DFT results

* PaRuSbAs (P4/nmm): r2SCAN meta-GGA cell volume per atom 20.7 Å³ per atom
* (SOCl$_{2}$)(PO$_{2}$Cl$_{3}$) (P1): r2SCAN+rVV10 cell volume per atom 22.4 Å³ per atom
* CaNiGe (P4/nmm): r2SCAN meta-GGA cell volume per atom 19.1 Å³ per atom
* Rb$_{3}$VS$_{4}$ (I-43m): DFT (PBE) cell volume per atom 32.7 Å³ per atom; vs observed: Rb3VS4 (Pnma): volume 29.94 Å³/atom (153 K, diffraction)
* BiCrCl$_{6}$ (R3): r2SCAN+rVV10 cell volume per atom 26.1 Å³ per atom
* NpB12 (Fm-3m): r2SCAN meta-GGA cell volume per atom 8.1 Å³ per atom
* Ag$_{2}$SnSbSe$_{4}$ (R-3m): r2SCAN meta-GGA cell volume per atom 23.4 Å³ per atom
* LiPd$_{2}$B$_{2}$ (I4/mmm): r2SCAN meta-GGA cell volume per atom 11.4 Å³ per atom
* Ba$_{9}$Sr$_{40}$Zn$_{26}$ (P2/m): DFT (PBEsol) cell volume per atom 39.0 Å³ per atom
* Ta$_{3}$Cr$_{3}$BeP$_{2}$ (P-62m): r2SCAN meta-GGA cell volume per atom 12.9 Å³ per atom
* Ce$_{4}$B$_{2}$N$_{5}$ (C2/m): DFT (PBE) cell volume per atom 13.5 Å³ per atom; vs observed: volume 14.01 Å³/atom (diffraction)
* YNiPd$_{2}$H (P4/mmm): r2SCAN meta-GGA cell volume per atom 13.3 Å³ per atom